DFT results

With MACE-MPA-0 (machine-learned potential), we obtain for Mo5V3 (space group Cmmm, no. 65) a polycrystalline shear modulus in the Voigt-Reuss-Hill approximation of 82.68 GPa, a polycrystalline Young's modulus (Hill) of 226.0 GPa, a ν_H of 0.367, an aggregate compressional wave velocity V_P of 6.673 km s⁻¹, a polycrystalline transverse sound velocity of 3.061 km s⁻¹ and a Debye temperature Θ_D from the average sound velocity of 417.5 K.

With PET-MAD-S 1.6 (machine-learned potential), we obtain for LiAgAl2Se4 (space group I-42m, no. 121) a polycrystalline shear modulus in the Voigt-Reuss-Hill approximation of 20.27 GPa, a polycrystalline Young's modulus (Hill) of 53.26 GPa, a second-order elastic constant C11 of 65.92 GPa, a second-order elastic constant C12 of 45.28 GPa, a second-order elastic constant C13 of 35.06 GPa and a second-order elastic constant C33 of 67.80 GPa.

With DFT (PBEsol), we obtain for K6AsBi (space group P-6m2, no. 187) a polycrystalline shear modulus in the Voigt-Reuss-Hill approximation of 6.03 GPa, a polycrystalline Young's modulus (Hill) of 15.64 GPa, a second-order elastic constant C11 of 22.68 GPa, a second-order elastic constant C12 of 12.08 GPa, a second-order elastic constant C13 of 4.07 GPa and a second-order elastic constant C33 of 28.99 GPa.

With MACE-MPA-0 (machine-learned potential), we obtain for C6H28N6S6Ge2 (space group P-1) a polycrystalline shear modulus in the Voigt-Reuss-Hill approximation of 4.40 GPa, a polycrystalline Young's modulus (Hill) of 12.00 GPa, a ν_H of 0.365, an aggregate compressional wave velocity V_P of 3.633 km s⁻¹, a polycrystalline transverse sound velocity of 1.676 km s⁻¹ and a Debye temperature Θ_D from the average sound velocity of 248.8 K.

Calculations on CoCu3Ni4 (space group P4/mmm) with EAM (force field) yield a polycrystalline shear modulus in the Voigt-Reuss-Hill approximation of 74.44 GPa, a polycrystalline Young's modulus (Hill) of 192.1 GPa, a second-order elastic constant C11 of 278.7 GPa, a second-order elastic constant C12 of 59.04 GPa, a second-order elastic constant C13 of 123.9 GPa and a second-order elastic constant C33 of 204.9 GPa.

Calculations on HfAl2F8 (space group C2/m) (on the lattice of HfGa2F8) with PET-MAD-S 1.6 (machine-learned potential) yield a polycrystalline shear modulus in the Voigt-Reuss-Hill approximation of 30.55 GPa, a polycrystalline Young's modulus (Hill) of 73.92 GPa, a ν_H of 0.210, an aggregate compressional wave velocity V_P of 4.468 km s⁻¹, a polycrystalline transverse sound velocity of 2.708 km s⁻¹ and a Debye temperature Θ_D from the average sound velocity of 370.3 K.

Calculations on Pd6Cu (space group R-3, no. 148) with EAM (force field) yield a polycrystalline shear modulus in the Voigt-Reuss-Hill approximation of 50.22 GPa, a polycrystalline Young's modulus (Hill) of 138.4 GPa, a second-order elastic constant C11 of 271.6 GPa, a second-order elastic constant C12 of 154.2 GPa, a second-order elastic constant C13 of 138.4 GPa and a second-order elastic constant C33 of 287.2 GPa.

Calculations on Ge4Si7C (space group P3m1, no. 156) with PET-MAD-S 1.6 (machine-learned potential) yield a polycrystalline shear modulus in the Voigt-Reuss-Hill approximation of 54.95 GPa, a polycrystalline Young's modulus (Hill) of 136.9 GPa, a second-order elastic constant C11 of 159.1 GPa, a second-order elastic constant C12 of 55.70 GPa, a second-order elastic constant C13 of 43.84 GPa and a second-order elastic constant C33 of 204.0 GPa.

Calculations on Ti2V2C3 (space group C2/m, no. 12) with PET-MAD-S 1.6 (machine-learned potential) yield a polycrystalline shear modulus in the Voigt-Reuss-Hill approximation of 126.8 GPa, a polycrystalline Young's modulus (Hill) of 306.6 GPa, a ν_H of 0.209, an aggregate compressional wave velocity V_P of 8.184 km s⁻¹, a polycrystalline transverse sound velocity of 4.964 km s⁻¹ and a Debye temperature Θ_D from the average sound velocity of 739.5 K.

With PET-OMat-S (machine-learned potential), we obtain for Zr3Co2In3 (space group P-62m, no. 189) a polycrystalline shear modulus in the Voigt-Reuss-Hill approximation of 55.73 GPa, a polycrystalline Young's modulus (Hill) of 143.2 GPa, a second-order elastic constant C11 of 186.5 GPa, a second-order elastic constant C12 of 75.67 GPa, a second-order elastic constant C13 of 79.92 GPa and a second-order elastic constant C33 of 158.7 GPa.

With PET-OMAD-S (machine-learned potential), we obtain for K3NaAu2As2 (space group Pm, no. 6) a polycrystalline shear modulus in the Voigt-Reuss-Hill approximation of 10.72 GPa, a polycrystalline Young's modulus (Hill) of 27.70 GPa, a ν_H of 0.292, an aggregate compressional wave velocity V_P of 2.645 km s⁻¹, a polycrystalline transverse sound velocity of 1.433 km s⁻¹ and a Debye temperature Θ_D from the average sound velocity of 158.3 K.

With EAM (force field), we obtain for Ni2Ag3Cu2 (space group C2/m) a polycrystalline shear modulus in the Voigt-Reuss-Hill approximation of 20.27 GPa, a polycrystalline Young's modulus (Hill) of 57.41 GPa, a ν_H of 0.416, an aggregate compressional wave velocity V_P of 3.870 km s⁻¹, a polycrystalline transverse sound velocity of 1.469 km s⁻¹ and a Debye temperature Θ_D from the average sound velocity of 204.2 K.

With PET-OMat-S (machine-learned potential), we obtain for Pt5Sn2 (space group P4/mmm) a polycrystalline shear modulus in the Voigt-Reuss-Hill approximation of 55.96 GPa, a polycrystalline Young's modulus (Hill) of 151.3 GPa, a second-order elastic constant C11 of 223.4 GPa, a second-order elastic constant C12 of 144.9 GPa, a second-order elastic constant C13 of 143.0 GPa and a second-order elastic constant C33 of 220.5 GPa.

Calculations on YRhC (space group P4_2/mmc, no. 131) with PET-OMat-S (machine-learned potential) yield a polycrystalline shear modulus in the Voigt-Reuss-Hill approximation of 54.47 GPa, a polycrystalline Young's modulus (Hill) of 143.9 GPa, a second-order elastic constant C11 of 379.0 GPa, a second-order elastic constant C12 of 61.97 GPa, a second-order elastic constant C13 of 81.40 GPa and a second-order elastic constant C33 of 133.5 GPa.

Calculations on MnNi2 (space group C2/m, no. 12) with PET-OMat-S (machine-learned potential) yield a polycrystalline shear modulus in the Voigt-Reuss-Hill approximation of 104.8 GPa, a polycrystalline Young's modulus (Hill) of 283.1 GPa, a ν_H of 0.350, an aggregate compressional wave velocity V_P of 7.133 km s⁻¹, a polycrystalline transverse sound velocity of 3.428 km s⁻¹ and a Debye temperature Θ_D from the average sound velocity of 520.9 K.

With SevenNet-l3i5 (machine-learned potential), we obtain for MgTi2Pt9 (space group P4/mmm, no. 123) a polycrystalline shear modulus in the Voigt-Reuss-Hill approximation of 69.78 GPa, a polycrystalline Young's modulus (Hill) of 188.6 GPa, a second-order elastic constant C11 of 289.7 GPa, a second-order elastic constant C12 of 176.6 GPa, a second-order elastic constant C13 of 172.3 GPa and a second-order elastic constant C33 of 282.7 GPa.

With SevenNet-l3i5 (machine-learned potential), we obtain for GdO2 (space group C2/m, no. 12) a polycrystalline shear modulus in the Voigt-Reuss-Hill approximation of 44.39 GPa, a polycrystalline Young's modulus (Hill) of 119.0 GPa, a ν_H of 0.341, an aggregate compressional wave velocity V_P of 4.913 km s⁻¹, a polycrystalline transverse sound velocity of 2.416 km s⁻¹ and a Debye temperature Θ_D from the average sound velocity of 337.0 K.

With EAM (force field), we obtain for MoAu5 (space group P-62m, no. 189) a polycrystalline shear modulus in the Voigt-Reuss-Hill approximation of 28.08 GPa, a polycrystalline Young's modulus (Hill) of 79.51 GPa, a second-order elastic constant C11 of 200.6 GPa, a second-order elastic constant C12 of 147.5 GPa, a second-order elastic constant C13 of 123.7 GPa and a second-order elastic constant C33 of 226.6 GPa.

With DFT (PBEsol), we obtain for rutile germanium(IV) oxide (space group P4_2/mnm, no. 136) a polycrystalline shear modulus in the Voigt-Reuss-Hill approximation of 133.4 GPa, a polycrystalline Young's modulus (Hill) of 335.4 GPa, a second-order elastic constant C11 of 296.0 GPa, a second-order elastic constant C12 of 172.1 GPa and a second-order elastic constant C13 of 166.8 GPa. When it is measured, the shear modulus is 150 GPa (tetragonal, isotropic average), the Young's modulus is 378 GPa (tetragonal), the C11 is 337.2 GPa (rutile structure, 298 K), the C12 is 188.2 GPa (single crystal, ultrasonics) and the C13 is 187.4 GPa (single crystal, ultrasonics).

With PET-OMat-S (machine-learned potential), we obtain for MoB (space group I41/amd) a polycrystalline shear modulus in the Voigt-Reuss-Hill approximation of 166.1 GPa, a polycrystalline Young's modulus (Hill) of 419.5 GPa, a second-order elastic constant C11 of 494.8 GPa, a second-order elastic constant C12 of 189.9 GPa, a second-order elastic constant C13 of 199.9 GPa and a second-order elastic constant C33 of 481.8 GPa. In experiments on it, the Young's modulus is 345 GPa (α, 298 K).

With PET-OMat-S (machine-learned potential), we obtain for HfTi2Al2N5 (space group R-3m, no. 166) a polycrystalline shear modulus in the Voigt-Reuss-Hill approximation of 151.2 GPa, a polycrystalline Young's modulus (Hill) of 375.3 GPa, a second-order elastic constant C11 of 429.7 GPa, a second-order elastic constant C12 of 133.9 GPa, a second-order elastic constant C13 of 139.1 GPa and a second-order elastic constant C33 of 497.5 GPa.

With MACE-MPA-0 (machine-learned potential), we obtain for TaVCo (space group P4/nbm) a polycrystalline shear modulus in the Voigt-Reuss-Hill approximation of 52.84 GPa, a polycrystalline Young's modulus (Hill) of 145.4 GPa, a second-order elastic constant C11 of 278.5 GPa, a second-order elastic constant C12 of 190.6 GPa, a second-order elastic constant C13 of 135.8 GPa and a second-order elastic constant C33 of 279.9 GPa.

With PET-OMat-S (machine-learned potential), we obtain for Cr2TiVN4 (space group Cm, no. 8) a polycrystalline shear modulus in the Voigt-Reuss-Hill approximation of 105.8 GPa, a polycrystalline Young's modulus (Hill) of 278.1 GPa, a ν_H of 0.315, an aggregate compressional wave velocity V_P of 8.082 km s⁻¹, a polycrystalline transverse sound velocity of 4.204 km s⁻¹ and a Debye temperature Θ_D from the average sound velocity of 673.9 K.

With SevenNet-l3i5 (machine-learned potential), we obtain for HfMn2P2 (space group I4/mmm, no. 139) (remark: doubtful: it relaxed to a cell whose proportions differ from the given one's by over 8%) a polycrystalline shear modulus in the Voigt-Reuss-Hill approximation of 45.30 GPa, a polycrystalline Young's modulus (Hill) of 127.2 GPa, a second-order elastic constant C11 of 282.2 GPa, a second-order elastic constant C12 of 213.4 GPa, a second-order elastic constant C13 of 174.8 GPa and a second-order elastic constant C33 of 308.5 GPa.

With MACE-MPA-0 (machine-learned potential), we obtain for CoFe2Si (space group Fm-3m, no. 225) a polycrystalline shear modulus in the Voigt-Reuss-Hill approximation of 58.49 GPa, a polycrystalline Young's modulus (Hill) of 159.0 GPa, a second-order elastic constant C11 of 210.4 GPa, a second-order elastic constant C12 of 178.0 GPa, a second-order elastic constant C44 of 127.4 GPa and a ν_H of 0.360.

With MACE-MPA-0 (machine-learned potential), we obtain for CdMnGe (space group P4/nmm) a polycrystalline shear modulus in the Voigt-Reuss-Hill approximation of 19.06 GPa, a polycrystalline Young's modulus (Hill) of 51.76 GPa, a second-order elastic constant C11 of 93.69 GPa, a second-order elastic constant C12 of 42.45 GPa, a second-order elastic constant C13 of 41.46 GPa and a second-order elastic constant C33 of 109.9 GPa.

Calculations on BaAl2ZrO6 (space group P4/mmm, no. 123) with SevenNet-0 (machine-learned potential) yield a polycrystalline shear modulus in the Voigt-Reuss-Hill approximation of 94.99 GPa, a polycrystalline Young's modulus (Hill) of 246.0 GPa, a second-order elastic constant C11 of 303.9 GPa, a second-order elastic constant C12 of 179.5 GPa, a second-order elastic constant C13 of 128.6 GPa and a second-order elastic constant C33 of 318.5 GPa.

With PET-OMat-S (machine-learned potential), we obtain for AuCuPdSn (space group Ama2, no. 40) a polycrystalline shear modulus in the Voigt-Reuss-Hill approximation of 20.85 GPa, a polycrystalline Young's modulus (Hill) of 58.99 GPa, a ν_H of 0.415, an aggregate compressional wave velocity V_P of 3.456 km s⁻¹, a polycrystalline transverse sound velocity of 1.319 km s⁻¹ and a Debye temperature Θ_D from the average sound velocity of 173.8 K.

With MACE-MPA-0 (machine-learned potential), we obtain for Mg3SSeTe (space group Imm2) a polycrystalline shear modulus in the Voigt-Reuss-Hill approximation of 17.21 GPa, a polycrystalline Young's modulus (Hill) of 45.97 GPa, a ν_H of 0.336, an aggregate compressional wave velocity V_P of 4.757 km s⁻¹, a polycrystalline transverse sound velocity of 2.366 km s⁻¹ and a Debye temperature Θ_D from the average sound velocity of 260.2 K.

With DFT (r2SCAN), we obtain for Ca2LaBiO6 (space group R-3, no. 148) a polycrystalline shear modulus in the Voigt-Reuss-Hill approximation of 57.21 GPa, a polycrystalline Young's modulus (Hill) of 147.0 GPa, a second-order elastic constant C11 of 214.8 GPa, a second-order elastic constant C12 of 96.37 GPa and a second-order elastic constant C13 of 66.17 GPa.

With MACE-MPA-0 (machine-learned potential), we obtain for TaNb2W4Ti (space group R-3m, no. 166) a polycrystalline shear modulus in the Voigt-Reuss-Hill approximation of 79.65 GPa, a polycrystalline Young's modulus (Hill) of 215.8 GPa, a second-order elastic constant C11 of 349.7 GPa, a second-order elastic constant C12 of 186.7 GPa, a second-order elastic constant C13 of 207.3 GPa and a second-order elastic constant C33 of 320.1 GPa.

Calculations on Pd6AuCu (space group P4/mmm, no. 123) with EAM (force field) yield a polycrystalline shear modulus in the Voigt-Reuss-Hill approximation of 45.26 GPa, a polycrystalline Young's modulus (Hill) of 125.3 GPa, a second-order elastic constant C11 of 214.8 GPa, a second-order elastic constant C12 of 163.5 GPa, a second-order elastic constant C13 of 164.5 GPa and a second-order elastic constant C33 of 213.2 GPa.